Simulation summary

compound, symmetry, system, method, remark, energy of formation [eV per atom], measured
S7 Se1 Sn2 Zr2, No. 8, -, MACE-MPA-0 (machine-learned potential), -, -0.90, -
iron aluminum silicide Fe8Al2Si, No. 12, FM spin arrangement, rMS-RPBEl, doubtful: it includes the strain energy of another functional's geometry, -0.18, -
uranium iridium silicide UIr2Si2, No. 139, -, DFT-HSE06, doubtful: it includes the strain energy of another functional's geometry, -1.18, -
intermetallic VTi5Al2, No. 166, -, DFT-PBEsol, -, -0.16, -
RuB2-type OsB2, -, -, DFT-r2SCAN, -, -0.22, -
Hg1 Mg2 S2 Te1, No. 156, -, revTPSS, -, -0.87, -
CsCl-type LaSb, No. 221, -, LAK, -, -1.08, "LaSb (Fm-3m): formation enthalpy = -261.1 kJ/mol (300 K, direct-reaction isoperibol calorimetry)"
MgZn3S4, R3m, -, DFT-r2SCAN, -, -1.14, -